Simulation summary

Q: What does PBEsol give for Ag2Se3Sr2 [C2/m]?
A: The volume is 24.8 Å³ per atom.

Task: estimate the rMS-RPBEl result for AgInSe2 [R-3m].
Answer: volume 22.7 Å³ per atom
Experiment gives AgInSe2 (I-42d) a volume of 27.27 Å³/atom (diffraction).

Task: estimate the PBEsol result for ordered Hg0.2Zn0.8Se0.4Te0.6 [R3m] (under uniaxial strain of +1.2% in the [11-20] direction).
Answer: volume 27.0 Å³ per atom

Q: What does MACE-MPA-0 (machine-learned potential) give for InKO2 [P6_3/mmc] (+2% biaxial strain parallel to (11-20))?
A: The volume is 15.6 Å³ per atom.

Q: What does rSCAN give for TaNbAsP [Imm2]?
A: The volume is 16.6 Å³ per atom.

Task: estimate the PET-MAD-S 1.6 (machine-learned potential) result for Cd2STe2Zn [Imm2].
Answer: volume 29.4 Å³ per atom

Task: estimate the r2SCAN+D3(BJ) result for RbNa2SbO4 [I-42m] (+3% biaxial strain in the (001) plane).
Answer: volume 17.1 Å³ per atom

Task: estimate the LDA result for CaCu2GeTe4 [I-42m] (-1.6% biaxial strain parallel to (100)).
Answer: volume 28.8 Å³ per atom

Q: What does MACE-MPA-0+D3(BJ) (machine-learned potential) give for AgAlS2 [P3m1]?
A: The volume is 18.1 Å³ per atom.
Experiment gives AgAlS2 (P3m1) a volume of 18.14 Å³/atom (diffraction).

Task: estimate the PET-OMAD-S (machine-learned potential) result for ordered BaHf0.5Zr0.5N2 [I-4].
Answer: volume 18.9 Å³ per atom

Task: estimate the LDA result for LaCoP [I41md] (-0.8% biaxial strain in the (001) plane).
Answer: volume 17.8 Å³ per atom

Task: estimate the LDA result for Hf2Au3Zn [P4mm].
Answer: volume 17.1 Å³ per atom

Q: What does PBEsol give for Cu3Fe [P4/mmm]?
A: The volume is 11.5 Å³ per atom.

Task: estimate the PBEsol result for GeSSe [I2_12_12_1].
Answer: volume 25.2 Å³ per atom

Task: estimate the r²SCAN result for CuIrSi2Zn4 [P-6m2].
Answer: volume 14.3 Å³ per atom

Task: estimate the optB88-vdW result for Mg5Ni [P4/mmm].
Answer: volume 19.6 Å³ per atom

Task: estimate the rVV10 result for Nb3WS8 [R3m].
Answer: volume 19.6 Å³ per atom

Q: What does PBEsol give for CaCuIrLa [P3m1]?
A: The volume is 23.7 Å³ per atom.

Q: What does PBEsol give for MgNSr3 [Pm-3m]?
A: The volume is 29.7 Å³ per atom.

Q: What does PET-OMat-S (machine-learned potential) give for HfNi2Si2 [I4/mmm] (under uniaxial strain of -1% in the [001] direction)?
A: The volume is 13.5 Å³ per atom.

Q: What does r²SCAN give for ordered Mg0.5Cd0.5Se0.5S0.5 [P1]?
A: The volume is 25.0 Å³ per atom.

Task: estimate the MACE-MPA-0+D3(BJ) (machine-learned potential) result for alpha-N2SZr2.
Answer: volume 14.5 Å³ per atom
When it is measured, the volume is 14.43 Å³/atom (diffraction).

Q: What does r²SCAN give for InRhZr4 [P4/mmm]?
A: The volume is 21.1 Å³ per atom.

Q: What does HSE06 give for Ga2Al3As5 [Cm]?
A: The volume is 22.9 Å³ per atom.

Task: estimate the PET-OMat-S (machine-learned potential) result for AgMoZn2 [P4/mmm].
Answer: volume 15.4 Å³ per atom

Task: estimate the r2SCAN+rVV10 result for LaAuSb2 [P4/nmm].
Answer: volume 26.1 Å³ per atom
Experimentally, it has a volume of 25.66 Å³/atom (diffraction).

Q: What does PBEsol give for B19 TiAu [Pmma] (-2% biaxial strain in the (100) plane)?
A: The volume is 15.9 Å³ per atom.
Measurements on unstrained TiAu (Pm-3m) find a volume of 17.23 Å³/atom (diffraction).

Task: estimate the r²SCAN result for AlHgIS [P3m1].
Answer: volume 30.4 Å³ per atom

Task: estimate the r²SCAN result for SrMgZnAl [F-43m] (at 1.5 GPa).
Answer: volume 22.7 Å³ per atom

Task: estimate the PBEsol result for reidite (ZrSiO4) [I41/a].
Answer: volume 9.8 Å³ per atom
Experimentally, ZrSiO4 (I41/a) has a volume of 9.81 Å³/atom (diffraction).

Task: estimate the PBEsol result for MoNZr2 [C2/m].
Answer: volume 16.2 Å³ per atom

Q: What does PBEsol give for CaLaZn4 [F-43m]?
A: The volume is 19.7 Å³ per atom.